First-principles data

According to r2SCAN+rVV10//rev-vdW-DF2, CHCHCHC(CH)CHC(ads) → CCHCHC(CH)CHC(ads) + H(ads) on the Rh(111) surface (remark: the same calculation in rev-vdW-DF2 missed its lab check; the slab's lower magnetic state isn't used) has a barrier height from the adsorbed reactant to the transition state of 0.41 eV.
At the RPBE//r2SCAN+rVV10 level, the reaction Ge2H6(g) → GeH3* + GeH3* (dissociative adsorption) at the two atoms of one dimer (bare Si and bare Si) on Si₀.₂₅Ge₀.₇₅(001)-2×1 with co-adsorbed H on surrounding sites (periodic surface cell, 2.51 nm²) (remark: not checked against measurements; one random arrangement of the alloy) shows a binding energy before reaction (negative if bound) of 0.21 eV and an energy of reaction from isolated reactants to product, at the best site identified of -1.81 eV.
According to ωB97M-V//ωB97X-D3(BJ), gaseous Ta(NEtMe)3 (name: tris(ethylmethylamido)tantalum) (remark: the ion is at best metastable) has a Ta 5d character of the added electron's orbital in the geometry-optimised anion of 44 %, a Ta 6s character of the added electron's orbital in the geometry-optimised anion of 36 %, a fraction of the excess-electron orbital not spanned by the occupied free-atom shells at the anion equilibrium geometry of 11 % and an RMS radius of the excess-electron orbital in the relaxed anion of 2.4 Å.
According to r2SCAN ΔSCF on r2SCAN+rVV10 geometries, a surface Al atom (bonded to 6 O; 3.6 Å below the adsorbate-free surface's top heavy atom) beside reacted F2 (split into 2 × F (on Al)) on amorphous Al2O3 with 7.2 OH per nm² (coverage 0.90 per nm²) (remark: its lab check passed, but had no case like this; one small patch, and a learned potential made the glass; the surface is metastable, as it has a lower form; other products may be lower) has an Al 2p3/2 relative binding energy (substrate line set to zero) of 0.32 eV, an initial-state term of ΔEB(Al 2p3/2) relative to the substrate line of 0.14 eV and a relaxation contribution to the Al 2p3/2 chemical shift with respect to the substrate peak of 0.18 eV.
According to DFT-r2SCAN, an O atom (bonded to 3 In and 1 Zn; 3.25 Å from the defect) at an O vacancy holding one H (charge -1; as H on metal; the missing O was bonded to 4 In; nearest metals In at 1.9 Å, In at 2.4 Å, In at 2.7 Å, In at 2.9 Å and In at 3.5 Å) in amorphous mixed oxide of indium, gallium and zinc in the atomic proportions 2:1:1 (remark: such values missed their lab check; a learned potential made the glass; it may ionize in a larger cell; metals trap two of the electrons, and in HSE06 such forms are almost never as stable as charge +1) has a ¹⁷O quadrupole coupling constant (C_Q) of 0.95 MHz and an EFG asymmetry parameter η of 0.56.
At the scalar-relativistic r2SCAN level, an isolated pair of neutral Cr and Ba atoms (lowest electronic state found, relative to the separate atoms) (remark: not checked against measurements) shows an interatomic potential energy U(r) at r = 1.3 Å of 44.03 eV, an interatomic potential energy U(r) at r = 1.4 Å of 28.62 eV, an interatomic potential energy U(r) at r = 1.5 Å of 18.56 eV, an interatomic potential energy U(r) at r = 1.6 Å of 11.97 eV, an interatomic potential energy U(r) at r = 1.8 Å of 5.110 eV and an interatomic potential energy U(r) at r = 2 Å of 2.063 eV.
According to CCSD(T)//ωB97X-D3(BJ), the gas-phase dissociative ionization e⁻ + AgMe → Ag⁺ + CH3 + 2 e⁻ (remark: not checked against measurements) has a thermodynamic energy threshold E_thr at 0 K of 9.41 eV.
According to HSE06 on r2SCAN geometries, a Zn atom (bonded to 4 O; 2.21 Å from the defect) at an O vacancy (charge +2; the missing O was bonded to 4 Zn; nearest metals Zn at 2.2 Å, Zn at 2.6 Å, Zn at 3.0 Å, Ga at 3.1 Å and Zn at 3.2 Å) in non-crystalline Ga-Zn oxide of metal composition Ga:Zn = 1:2 (remark: such values missed their lab check; a learned potential made the glass) has a C_Q(⁶⁷Zn) of -21.6 MHz.
At the rev-vdW-DF2 level, crystalline SbF₃ (molecular crystal, space group Ama2, 2 formula units per primitive cell) (remark: this method missed its lab check on differences between like compounds; melting and decomposition are ignored; the crystal's bond lengths may be wrong, to judge by measurements; this functional's sublimation energies depend on the pseudopotentials) shows a log10 VP (Pa, 25 °C) of -4.8, a log10 VP (Pa, 150 °C) of 0.8, a log10 VP (Pa, 200 °C) of 2.2, a log10 VP (Pa, 250 °C) of 3.3 and a subl. temp. (VP = 1 mmHg) of 470 K.
At the rev-vdW-DF2//r2SCAN+rVV10 level, the removal of one surface atom as SiH2(g) on Si(110), each top Si atom capped by one H, after adsorption of 3.2 H nm⁻² (1.25 nm^2 surface supercell) (remark: not checked against measurements; a rebuilt layer, which a real surface needn't reach; an upper bound) shows a minimum removal energy over the sites sampled, any ligands coming from the surface of 2.74 eV.
According to DFT-r2SCAN, a Ga monovacancy in wurtzite gallium nitride (space group P6₃mc) (N↑ − N↓ equivalent to 1 μB at q = -2 and 0 μB at q = -3) (remark: this method missed its lab check) has a (-2/-3) level relative to the valence band maximum of 1.73 eV and a (-2/-3) level's depth below the conduction band minimum of 0.63 eV.
At the transition-state theory on r2SCAN+rVV10 level, an isolated Ag adatom at the B-type step (triangular microfacet) on Cu(111) (remark: this method missed its lab check on barriers; only a scale, as the barrier is under 3 kT) shows a Γ_hop per path on the terrace at 25 °C of 2.6e+11 s⁻¹, a Γ_hop per path on the terrace at 100 °C of 3.5e+11 s⁻¹, a Γ_hop per path on the terrace at 250 °C of 5e+11 s⁻¹ and a Γ_hop per path on the terrace at 400 °C of 6.1e+11 s⁻¹.
When AlZr3 (Pm-3m) is measured, the volume is 21.18 Å³/atom (diffraction). At the rev-vdW-DF2 level, L12 AlZr₃ shows an atomic volume of 21 Å³ per atom.
At the DFT-r2SCAN level, F-43m GaAs containing 8.1×10²⁰ cm⁻³ of Si_As defects (3.7% of As sites) (periodically doped with neutral impurities, r2SCAN cell parameters from before doping, excluding SOC) (remark: not checked against measurements) shows an energy difference between the valence band edge and the Fermi level (Ev − EF) of 0.249 eV and an EC − EF of 1.139 eV.
At the HSE06 on r2SCAN+rVV10 geometries level, a freestanding (001)-oriented ZrO₂ thin film 6 cation layers thick, cut from the ferroelectric orthorhombic Pca2_1 phase (polar axis c, each side gains 2 NH₃ for every 27 Å² cell, face names follow the film's polarization when cut) (remark: not checked against measurements; the film left that phase as it relaxed, and what it became depends on the search) shows a surface excess energy per unit area relative to the parent crystal and gaseous NH₃ at 0 K, averaged over both sides of 0.614 J m-2 and an energy with respect to the bulk monoclinic (P21/c) phase and isolated NH₃ at 0 K of 233.2 meV per cation.
According to rev-vdW-DF2//r2SCAN+rVV10, the reaction Mg* + 2 HCl(g) + 2 CO(g) → Mg vacancy holding 2 H + MgCl2(CO)2(g) at a top Mg atom (originally bonded to 5 O) on bare MgO(100) surface (1.41 nm^2 surface supercell) (remark: not checked against measurements) has an energy of the overall reaction per atom removed of 0.22 eV.
According to HSE06 on r2SCAN+rVV10 geometries, polar orthorhombic HfO₂ (space group 29) with cation-site Sr at 6.25% and compensating O vacancies on 3.12% of the O sublattice ((111) film, -2% epitaxial strain, one Hf₃₀Sr₂O₆₂ SQS supercell) (remark: not checked against measurements) has a theoretical E_gap (counting any defect levels) of 5.4 eV.
At the scalar-relativistic r2SCAN level, the isolated neutral Be–Xe diatomic system (lowest-energy electronic state found) shows a gap from the lowest to the next electron configuration found with the atoms 1.2 Å apart of 0.02 eV, a gap from the lowest to the next electron configuration found with the atoms 1.3 Å apart of 0.05 eV, a gap from the lowest to the next electron configuration found with the atoms 1.4 Å apart of 0.03 eV, a gap from the lowest to the next electron configuration found with the atoms 1.5 Å apart of 0.01 eV, a gap from the lowest to the next electron configuration found with the atoms 1.8 Å apart of 0.09 eV and a gap from the lowest to the next electron configuration found with the atoms 2 Å apart of 0.34 eV.
At the r2SCAN-D4//ωB97X-D3(BJ) level, the gas-phase dissociative electron attachment e⁻ + Ni(EtCp)(OH) → Ni(EtCp) + OH⁻ (remark: not checked against measurements) shows a thermodynamic energy threshold E_thr at 0 K of 2.80 eV.
At the r2SCAN-D4/SMD//B3LYP-D4 level, the GeHF₂-GeH₃ + HO₂⁻ reaction (aqueous Ge-Ge oxidation, cluster model of Ge) (multistep oxidation in 1 M etchant with 3 extra explicit solvent waters) (remark: this method missed its lab check; the change with temperature is unreliable; ωB97M-V's barriers for Ge and SiGe are far above those from measured etch rates) shows a log10 of the pseudo-first-order Eyring rate constant per bond in s⁻¹ at 80 °C and 1 mol/L etchant of 4.2.
According to RPBE on rescaled r2SCAN geometries, diffusion of interstitial H in cubic trinickel silicide (space group Pm-3m) (remark: not checked against measurements) has an Em (3D diffusion, without ZPE) of 1.23 eV and a 3D diffusion barrier with r2SCAN zero-point correction of 1.23 eV.
At the r2SCAN+rVV10//rev-vdW-DF2 level, the reaction CNC(CH3)NC* → CNC(CH2)NC* + H* on Co/Si-terminated CoSi(100) (remark: the same calculation in rev-vdW-DF2 missed its lab check; the slab's lower magnetic state isn't used) shows a barrier height from the adsorbed reactant to the transition state of 1.03 eV.
According to r2SCAN+rVV10 on rescaled rev-vdW-DF2 geometries, N in place of one Si atom 0.3 Å below the Si-terminated C49-TiSi2(021) surface (axes a < c < b, N relaxes off the site) (remark: the same calculation in rev-vdW-DF2 missed its lab check on pure metals; the real surface would probably be partly covered by its own adatoms) has a substitution energy of N for Si (N referenced to gas-phase NH₃ minus 3/2 H₂, Si to solid Si) of 0.48 eV and an E_seg (vs. equivalent site 5.1 Å deep, negative when this site is preferred) of -2.51 eV.
At the optB88-vdW//PBE0-D3(BJ) level, the gas-phase reaction Al(C2H5)2(EtCp) → AlH(C2H5)(EtCp) + C2H4 (remark: the same calculation in ωB97M-V missed its lab check on main-group barriers) shows a ΔH‡ at 298 K for one step of 132.6 kJ/mol.
At the rev-vdW-DF2//r2SCAN+rVV10 level, the reaction Hf(acac)2* + Cl* + Hacac(g) → Hf(acac)3* + HCl(g) at a top Hf atom (originally bonded to 4 O and 3 Cl) on Cl-terminated (-111) surface of monoclinic HfO₂ with 9.2 Cl atoms per nm² (1.31 nm^2 surface supercell) (remark: not checked against measurements; a state may be metastable; crowded by its periodic images; includes the strain of a crowded layer; may include a rearrangement of the surface) shows an energy change on ligand uptake of 0.02 eV.
At the LAK + Boltzmann transport with a constant relaxation time level, hexagonal PbSe₂Ta (space group P-6m2) (r2SCAN-relaxed structure) (remark: the same calculation in r2SCAN missed its lab check on Hall coefficients for a constant mean free path; the lattice has imaginary phonons at 295 K in one or more functionals; a component's sign depends on the scattering that is assumed; so anisotropic that a polycrystal's value can lie far from the mean) shows an initial slope dρ_H/dB of the ordinary Hall resistivity for B ∥ a at 295 K (negative if electron-like) of 1.49 ×10⁻¹⁰ m³/C, a RH (ordinary, B → 0, B ∥ c, T = 295 K, negative if electron-like) of -0.653 ×10⁻¹⁰ m³/C and an orientationally averaged weak-field ordinary Hall coefficient at 295 K of 0.778 ×10⁻¹⁰ m³/C.
At the scalar-relativistic r2SCAN level, the isolated neutral Ca–Zn diatomic system (most stable electronic state found within the spin-unrestricted approach) shows a ⟨S²⟩ value at R = 1.8 Å of 2.02, a ⟨S²⟩ value at R = 2 Å of 2.01, a ⟨S²⟩ value at R = 2.2 Å of 2.01, a ⟨S²⟩ value at R = 2.4 Å of 2.01, a ⟨S²⟩ value at R = 2.6 Å of 0.00 and a ⟨S²⟩ value at R = 2.8 Å of 0.00.
According to r2SCAN+rVV10//rev-vdW-DF2, the reaction CH2NCH* → CH2N* + CH* on Mo/Si-terminated tetragonal MoSi2(110) (remark: the same calculation in rev-vdW-DF2 missed its lab check) has a barrier height from the adsorbed reactant to the transition state of 1.00 eV.
At the RPBE//rev-vdW-DF2 level, SiHN(CH₃)₂ adsorbed on the Mo(111) surface (remark: the same calculation in rev-vdW-DF2 missed its lab check) shows a ΔE_form (ref. CH₄(g), NH₃(g), SiH₄(g), H₂(g)) of 0.16 eV.
At the ωB97M(2)//PBE0-D3(BJ) level, the gas-phase reaction GeMe3(OCH2CF3) → GeMe3 + OCH2CF3 (remark: not checked against measurements) shows a BDE at 298 K of 414.6 kJ/mol.
According to detailed balance with unit sticking on rev-vdW-DF2, adsorbed TiBr₄ on Al-terminated Al₃Ti(110) (remark: this method missed its lab check on binding energies; the program warned about an electronic state) has a base-10 logarithm of the desorption rate constant in s⁻¹ at 200 °C of -6.4, a base-10 logarithm of the desorption rate constant in s⁻¹ at 300 °C of -2.3 and a base-10 logarithm of the desorption rate constant in s⁻¹ at 400 °C of 0.5.
At the r2SCAN+rVV10 level, Gd in place of Hf paired with a vacancy of O at the 180° domain wall on (010) in polar orthorhombic (Pca21) Hf0.5Zr0.5O2 (with the tetragonal pattern kept and the polar layers in register, cations ordered in planes that alternate along c, charge +1, defect at (0, 0, 0) and (0.25, -0.25, 0.25) of the non-polar parent's cell, 3-fold O site, one defect per 53 Å² of wall) shows a minimum Gd bond length at the lowest-energy domain-wall site of 2.19 Å, a q_Bader(Gd) at the most stable domain-wall site of 2.21 e, a distance from Gd to its nearest bonded neighbor in the preferred domain of 2.14 Å and a q_Bader(Gd) in the preferred domain of 2.17 e.